{"compound": "FeTa₂Ga₂", "space_group": "P4/mbm", "method": "DFT (PBEsol)", "V/N [Å³ per atom]": 15.2}
{"compound": "cubic perovskite TlNiF₃", "system": "(110) in-plane biaxial strain of -1%", "method": "HSE06 hybrid DFT", "V/N [Å³ per atom]": 13.8}
{"compound": "Co₄PdCu", "space_group": "P6̄", "system": "+0.8% axial strain in the [112̄0] direction", "method": "TM", "magnetization M [Bohr magnetons per atom]": 1.23}
{"compound": "Sr₃MnFeO₇", "space_group": "Cmmm", "method": "DFT (PBEsol)", "magnetization M [Bohr magnetons per atom]": 0.56}
{"compound": "U₂Pd₂Sn", "space_group": "P4/mbm", "method": "DFT (PBEsol)", "magnetization M [Bohr magnetons per atom]": 0.85}
{"compound": "VSeS", "space_group": "Pm", "system": "ferromagnetic (010) sheets with alternating magnetization", "method": "rev-vdW-DF2", "ρ [g/cm^3]": 4.978, "average nearest-neighbour interatomic distance [Å]": 2.377}
{"compound": "Ir₃NiCu₂", "space_group": "P4mm", "system": "with the lattice vectors of Co₃NiCu₂", "method": "PBEsol+SOC", "DOS near EF (about ±0.2 eV) [states/eV per atom]": 0.725}
{"compound": "scheelite-type LuVO4", "space_group": "I41/a", "system": "+2% uniaxial strain along [110]", "method": "r2SCAN meta-GGA", "onset energy of strong light absorption (abs. coeff. 10/μm) [eV]": 3.401, "reflectance R at λ = 589 nm [%]": 18.44, "refractive index at 589 nm": 2.506, "optical constant k at λ = 589 nm": 0.000, "refractive index at 193 nm": 2.132, "optical constant k at λ = 193 nm": 1.275}
{"compound": "GaBr₂I", "space_group": "P6₃/mmc", "method": "r2SCAN+rVV10", "remark": "doubtful: it includes the strain energy of another functional's geometry", "heat of formation [eV atom⁻¹]": -0.46}
{"compound": "Zn₂InSb₂", "space_group": "I4/mmm", "system": "(110) in-plane biaxial strain of +2.4%", "method": "vdW-DF3-opt1", "computed band-gap energy [eV]": 0.00}
{"compound": "CsGeTaS5", "space_group": "P-1", "method": "HSE06 hybrid DFT", "computed band-gap energy [eV]": 1.85, "experimental value": "CsGeTaS5 (triclinic): band gap = 1.99 eV"}
{"compound": "WSSe", "space_group": "P3m1", "system": "P3m1 chemical order, 33% hetero-pairs", "method": "r2SCAN+D3(BJ)", "computed band-gap energy [eV]": 0.65, "experimental value": "WSSe (R3m): optical gap = 1.84 eV (film, 1 layer, photoluminescence band centre)"}
{"compound": "Co₃Pt₂", "space_group": "P3̄m1", "method": "rSCAN", "DOS near EF (about ±0.2 eV) [states/eV per atom]": 0.884, "spin polarization near the Fermi level [%]": -41.27, "highest spin moment of any atom [μ_B]": 2.012}
{"compound": "Hf4N3", "space_group": "R-3m", "method": "DFT (PBEsol)", "V/N [Å³ per atom]": 13.0}
{"compound": "Mo₄SSe₃Te₄", "space_group": "Cm", "system": "at 8 GPa", "method": "r2SCAN+rVV10", "cell length a [Å]": 26.12, "b lattice parameter [Å]": 3.321, "c-axis length [Å]": 5.742, "ρ [g/cm^3]": 7.948, "average nearest-neighbour interatomic distance [Å]": 2.533, "d_min(S–first shell) [Å]": 2.384}
{"compound": "Rb₄MoS₄", "space_group": "P4̄3m", "method": "DFT (PBEsol)", "heat of formation [eV atom⁻¹]": -0.86}
{"compound": "C₁₀H₁₂Br₂CuN₄O₂", "space_group": "P1̄", "system": "at 1 GPa", "method": "r2SCAN+D3(BJ)", "wavenumber of the lowest-lying optical phonon at the Brillouin zone centre (negative if imaginary) [1/cm]": 41.11}
{"compound": "Hf₂Zr₂S₇Se", "space_group": "P3m1", "system": "-1% axial strain in the [0001] direction", "method": "HSE06+D3", "computed band-gap energy [eV]": 1.18}
{"compound": "CsMg₃ZnPAs₂", "space_group": "Pmm2", "system": "(010) in-plane biaxial strain of -0.5%", "method": "DFT (PBEsol)", "effective mass of electrons [mₑ]": 0.29}
{"compound": "HgCdSTe", "space_group": "R3m", "system": "(0001) in-plane biaxial strain of -2%", "method": "Stillinger-Weber (force field)", "V/N [Å³ per atom]": 28.4}
{"compound": "Sc2PdNi3Al2", "space_group": "P3m1", "method": "PET-OMat-S (machine-learned potential)", "bulk modulus K [GPa]": 118}
{"compound": "Cs₂NiCl₅", "space_group": "P4/mmm", "method": "HSE06 hybrid DFT", "speed of sound (longitudinal, polycrystalline) [km s⁻¹]": 2.635, "aggregate shear-wave velocity VS [km s⁻¹]": 1.535, "ΘD (elastic) [K]": 157.3}
{"compound": "In3Ga2As2Sb3", "space_group": "C2", "system": "on the lattice of In3Ga2P2Sb3", "method": "evGW0@r2SCAN", "computed band-gap energy [eV]": 0.90}
{"compound": "SrBa₂As₂", "space_group": "P3̄m1", "method": "DFT-LDA", "V/N [Å³ per atom]": 33.9}